With revTPSS, we obtain for Mg2CdZnO4 (P4/mmm) (-3% biaxial strain in the (001) plane) (remark: doubtful: the gap is so narrow that the bands may be crossed or inverted) a computed smallest direct gap of 2.419 eV.

With PBE, we obtain for NbCoPb (#216) (+3% biaxial strain in the (110) plane) a computed smallest direct gap of 0.761 eV.

With PBE, we obtain for KYF4 (#166) a computed smallest direct gap of 7.182 eV.

Calculations on ordered Sn0.2Si0.8C (#44) with PBEsol yield a computed smallest direct gap of 0.918 eV.

Calculations on ordered PbZr0.5Ti0.5O3 (#25) (-0.5% biaxial strain in the (001) plane) with LDA yield a computed smallest direct gap of 2.267 eV.

Calculations on HfGeO4 (#11) with HSE06@PBE yield a computed smallest direct gap of 5.208 eV.

With HSE06@PBE, we obtain for SiO2 (#9) (-1.2% uniaxial strain along [010]) a computed smallest direct gap of 7.563 eV. In experiments on unstrained SiO2 (P42/mnm), the optical gap is 8.75 eV (single crystal, 290 K, optical absorption threshold).

Calculations on Li2ZnSnS4 (#121) (-1.5% uniaxial strain along [100]) with r2SCAN yield a computed smallest direct gap of 2.274 eV. Measurements on unstrained Li2ZnSnS4 (Pc) find a band gap of 2.87 eV (powder, diffuse reflectance).